intermetallic TaNb₃Mo (space group P1̄, #2), (100) facet, 10.3 Å film by HSE06 -> work function φ 3.76 eV
Hf3Zn2 (space group P4/mmm), (110) surface, 4.6 Å film by PBEsol -> work function φ 4.17 eV
intermetallic V₃W₃Mo₂ (space group Immm, #71), (100) facet, 7.7 Å film by PBEsol -> work function φ 4.13 eV
Ti₃AlO (titanium aluminum oxide) (space group Cmcm, #63), (110) facet, 11.6 Å film by HSE06 -> work function φ 3.44 eV
wurtzite MnTe (space group P63mc), (11-20) surface, 6.6 Å film by LDA (remark: not the ground state) -> work function φ 4.88 eV; vs measured: MnTe (P63mc): work function = 4.2 eV (film, UPS)
intermetallic Pd₂Ag₇ (space group P3̄1m, #162), (101̄0) facet, 4.3 Å film by PBEsol (remark: doubtful) -> work function φ 4.46 eV
Au2Al, (110) film, about 10 Å thick by SCAN+rVV10 -> work function φ 4.83 eV
intermetallic NbPt₃, (100) surface slab, about 9 Å thick, with Au for the outermost Pt by r2SCAN -> work function φ 5.06 eV
ordered Ba₀.₅Sr₀.₅PdP (space group P3̄m1, #164), (112̄0) facet, 4.1 Å film by PBEsol -> work function φ 2.57 eV
intermetallic La₂Rh₂Zn, (001) surface slab, about 12 Å thick (on the ordered crystal's own axes), with Cu for the outermost Rh by optB88-vdW -> work function φ 3.21 eV
Au₄Si (gold silicide) (space group C222₁, #20), (110) facet, 14.0 Å film by LDA -> work function φ 5.02 eV
Sc2Ir3Zn (space group P-3m1), (10-10) surface, 11.5 Å film by optB86b-vdW -> work function φ 4.01 eV
MnCo3Al4 (space group P4/mmm), (110) surface, 4.0 Å film by PBEsol -> work function φ 4.73 eV
intermetallic Ag₃CuAl₃ (space group I4mm, #107), (110) facet, 10.5 Å film by HSE06 (remark: doubtful: the k-mesh, or the interpolation on it, may be too coarse) -> work function φ 4.42 eV
trichromium dicarbide (space group R3̄c, #167), (0001) facet, 9.1 Å film by PBEsol -> work function φ 5.69 eV
La₂Zn₆Ge₃ (lanthanum zinc germanide) (space group P6̄2m, #189), (101̄0) facet, 19.7 Å film by PBEsol -> work function φ 3.31 eV
intermetallic Zr₆VGa₂ (space group P6̄2m, #189), (101̄0) facet, 19.6 Å film by r2SCAN -> work function φ 3.47 eV
Ga2Sn2Bi (space group P4/mbm), (100) surface, 4.3 Å film by LDA (remark: doubtful) -> work function φ 4.48 eV
CaIrB (space group C2/m), (110) surface, 10.9 Å film by PBEsol -> work function φ 3.77 eV
intermetallic NiSn₃ (space group P6₃/m, #176), (0001) facet, 4.0 Å film by HSE06 -> work function φ 4.15 eV
intermetallic TiCu₂ (space group Cmcm, #63), (100) facet, 7.9 Å film by WC -> work function φ 4.73 eV
ScPtNiGa (space group P63mc), (10-10) surface, 3.6 Å film by r2SCAN -> work function φ 3.74 eV
intermetallic CuZn₈ (space group I4/mmm, #139), (100) facet, 8.0 Å film by HSE12s -> work function φ 4.13 eV
intermetallic Pd₄Au₅, (001) surface slab, about 12 Å thick ({100} on the underlying cubic axes) by r2SCAN -> work function φ 5.16 eV
intermetallic La₂Pd₂Cu (space group Immm, #71), (100) facet, 6.8 Å film by PBEsol -> work function φ 3.14 eV
LaRu₂GeSi (space group I4mm, #107), (100) facet, 4.2 Å film by PBEsol -> work function φ 4.20 eV
intermetallic YCu₄ (space group I4/mmm, #139), (001) facet, 8.9 Å film by r2SCAN -> work function φ 3.48 eV
intermetallic Y₂NiIn (space group P4/mmm, #123), (110) facet, 4.8 Å film by PBEsol -> work function φ 3.23 eV
intermetallic La₂IrAg (space group R3̄m, #166), (112̄0) facet, 8.4 Å film by HSE06 -> work function φ 3.17 eV
intermetallic VCo₃ (space group Pm3̄m, #221), (111) facet, 10.0 Å film by vdW-DF2 (remark: doubtful) -> work function φ 4.94 eV
intermetallic Ba₄CuZn (space group P4/mmm, #123), (110) facet, 11.3 Å film by r2SCAN -> work function φ 2.36 eV
Ag2Cu5 (space group R-3m), (0001) surface, 14.8 Å film by r2SCAN (remark: doubtful) -> work function φ 4.51 eV